MgGa₂SiN₄ in I4̄2m
functional: DD-r²SCANH with spin-orbit coupling
calculated bandgap: 4.92 eV

KLaTiO4 in P4/nmm
functional: HSE06
calculated bandgap: 4.12 eV
experiment: band gap = 4.09 eV (powder)

RbBaLuF6 in P312
functional: r2SCAN
calculated bandgap: 6.14 eV

Li2CN2 in I4/mmm
functional: DD-r²SCANH
calculated bandgap: 6.65 eV

antiperovskite Mn₃SnN in Pm3̄m
functional: r2SCAN
calculated bandgap: 0.00 eV

HgGaBSe₄ in Pc
functional: GW (G0W0 from r²SCAN)
calculated bandgap: 2.39 eV

half-Heusler HfIrSb in F4̄3m
functional: HSE06
calculated bandgap: 1.76 eV

NaReN₂ in R3m
functional: HSE06
calculated bandgap: 0.79 eV